Calculated properties

FeRbPBr (Cc); DFT (PBE) (remark: doubtful); frequency of the lowest Γ-point optical mode (negative values denote imaginary frequencies) 41.81 cm⁻¹
Cu2InAlO4 (C2/m); SevenNet-0+D3(BJ) (machine-learned potential); GH 45.63 GPa; modulus of elasticity (Hill average) 124.0 GPa; Poisson's ratio (Hill) 0.359; longitudinal sound speed in the polycrystalline material 5.988 km s⁻¹; transverse sound velocity vt of the polycrystalline aggregate 2.812 km s⁻¹; Debye temperature derived from elastic moduli 411.9 K
Sc (Fm-3m); DFT (PBEsol); density of electronic states g(E) within roughly 0.2 eV on either side of the Fermi level 1.843 states/eV per atom; ⟨vF⟩ 2.772 10⁵ m/s; GH 25.05 GPa; modulus of elasticity (Hill average) 65.10 GPa; C11 74.09 GPa; C12 44.11 GPa; vs lab value: Sc (P63/mmc): shear modulus = 29.1 GPa (CRC handbook value), Young's modulus = 74.4 GPa (CRC handbook value)
MnFeNi2 (Pmmm), -3.6% biaxial strain in the (001) plane; SevenNet-l3i5 (machine-learned potential); mean atomic volume 11 Å3/atom
ZnPtGe₂ (P3̄m1); DFT (PBE); bulk modulus B 82 GPa
zinc telluride (P6₄22); DFT-LDA (remark: without LO-TO splitting); highest optical phonon frequency at Γ 217 cm⁻¹; vs lab value: ZnTe (zinc blende, F-43m): highest zone-centre phonon = 177 cm⁻¹ (single crystal, 300 K, off-resonance Raman)
magnesium tin nitride (P3m1), (0001) plane strained biaxially by -2%; HSE03; calculated minimum direct band gap 0.580 eV; vs lab value: unstrained MgSnN2 (alloy, Fm-3m): band gap = 2.3 eV
ordered CoGe₀.₁₂₅Si₀.₈₇₅ (Cm); r2SCAN meta-GGA; net magnetic moment μ 0.2 μB/atom
NbTaCN (Pmm2), +3% [010] uniaxial strain; r2SCAN+rVV10; density of electronic states g(E) within roughly 0.2 eV on either side of the Fermi level 0.541 states/eV per atom; ⟨vF⟩ 3.660 10⁵ m/s
ordered Ga₀.₂Al₀.₈As (Imm2); GFN1-xTB (tight binding); Debye temperature derived from elastic moduli 309.5 K
Ni₂CdLiF₇ (Imma); PBE+U; enthalpy of formation -2.5 eV per atom
tantala (Cmmm), (001) plane strained biaxially by +1.5%; HSE06@PBE; calculated minimum direct band gap 4.538 eV; vs lab value: unstrained Ta2O5 (Amm2): band gap = 4.0 eV (powder, diffuse reflectance)
SnCo₂Zr (Fm3̄m), in the unit cell of TiCo₂Sn; DFT (PBEsol); C12 207.9 GPa; C44 130.4 GPa; max. atomic spin moment ms 0.946 μ_B; Poisson's ratio (Hill) 0.321; longitudinal sound speed in the polycrystalline material 6.302 km s⁻¹; transverse sound velocity vt of the polycrystalline aggregate 3.237 km s⁻¹
CrFe2 (Fmmm), -0.5% biaxial strain in the (001) plane; DFT (PBEsol); longest center-to-vertex distance in the Cr coordination polyhedron 2.428 Å; (001) out-of-plane strain 0.392 %
NiFeBa₄O₈ (Pc), (001) plane strained biaxially by +2.25%; DFT (PBEsol); max. atomic spin moment ms 2.922 μ_B
NiAgZr₂ (P4/mmm); EAM (force field) (remark: doubtful: it relaxed to a cell whose proportions differ from the given one's by over 8%); mean atomic volume 18 Å3/atom
SnVSe₄ (P3̄m1); DFT-LDA; density of electronic states g(E) within roughly 0.2 eV on either side of the Fermi level 0.454 states/eV per atom; DOS spin polarization near EF 61.42 %; max. atomic spin moment ms 1.137 μ_B
Cu2SSe (P3m1), -0.75% biaxial strain in the (0001) plane; DFT (PBEsol); calculated band gap Eg 0.0 eV
MnO (R-3m); DFT (PBEsol); average electron effective mass 0.32 m_0
MoZrO₅ (Pm), (010) plane strained biaxially by +1%, remaining dimensions unchanged; revPBE; reciprocal of the direction-averaged inverse hole effective mass 1.970 m_0; E(ε) − E(0) 2.319 meV per atom; half-trace of the in-plane stress tensor (compression negative) 2.505 GPa
Na₆CTe (R3̄m); AM05; mean atomic volume 27 Å3/atom
TaLi₂SbO₆ (R3), (0001) plane strained biaxially by +0.5%; DFT-LDA; E(ε) − E(0) 0.276 meV per atom; half-trace of the in-plane stress tensor (compression negative) 1.234 GPa
cuprous chromite (C2/m); r2SCAN meta-GGA; reciprocal of the direction-averaged inverse hole effective mass 1.513 m_0; max. atomic spin moment ms 2.808 μ_B; vs lab value: CuCrO2 (R-3m): ordered moment = 2.8 μB (for Cr, give or take 0.2, the largest moment of an elliptical helix, at 5 K, by neutron diffraction, on a single crystal)
titania(B) (C2/m), (100) plane strained biaxially by +1.5%, remaining dimensions unchanged; MACE-MPA-0 (machine-learned potential); E(ε) − E(0) 6.204 meV per atom; half-trace of the in-plane stress tensor (compression negative) 5.175 GPa
ordered RbBr₀.₇₅Cl₀.₂₅ (Im3̄m); MACE-MPA-0 (machine-learned potential); longitudinal sound speed in the polycrystalline material 2.852 km s⁻¹; transverse sound velocity vt of the polycrystalline aggregate 1.630 km s⁻¹; Debye temperature derived from elastic moduli 163.8 K
Cr2Ge2O7 (C2/m); PBE+U; net magnetic moment μ 0.0 μB/atom
GeSi₂O₆ (C222), (100) plane strained biaxially by -2%; DFT (PBEsol); mean atomic volume 15 Å3/atom
Ga₃As₂Sb (P3m1); r2SCAN meta-GGA; enthalpy of formation -0.3 eV per atom
VW₂Ti₃N₆ (Amm2); DFT-LDA; mean atomic volume 9 Å3/atom
zinc metastannate (R32); SevenNet-0 (machine-learned potential); C44 38.93 GPa; Poisson's ratio (Hill) 0.379; longitudinal sound speed in the polycrystalline material 5.657 km s⁻¹; transverse sound velocity vt of the polycrystalline aggregate 2.498 km s⁻¹; Debye temperature derived from elastic moduli 367.8 K
Fe₂NbTi₃B (Fd3̄m); DFT (PBE); enthalpy of formation -0.2 eV per atom
zinc-blende gallium(III) nitride (F4̄3m); r2SCAN meta-GGA; average electron effective mass 0.17 m_0; vs lab value: electron mass = 0.15 m_e (zincblende)